Computed values

r²SCAN gives Ca2ZrO4 in Pbam a net moment of 0.00 μB/atom. r²SCAN gives Be3SiB2 in Pn-3m a theoretical band gap of 0.00 eV. r²SCAN+U gives ZnNiO3 in R-3 an energy of formation of -1.12 eV/atom. r²SCAN gives W2SiO6 in Cm a density of 7.39 g/cm³, an energy above competing phases of 56 meV/atom and a cohesive energy of 6.54 eV/atom. r²SCAN+rVV10 predicts that VSb2Se7 in P-1 has a volume of 26.6 Å³/atom. r²SCAN gives AgNbO3 in C2/c a theoretical least direct gap of 2.69 eV. Experimentally, AgNbO3 (Pbcm) has a band gap of 2.8 eV (polycrystal, UV-vis absorption). r²SCAN+U gives LuCo(BO3)2 in R-3 a volume of 9.5 Å³/atom. r²SCAN gives Ta2OsSi in P42/n a net moment of 0.00 μB/atom.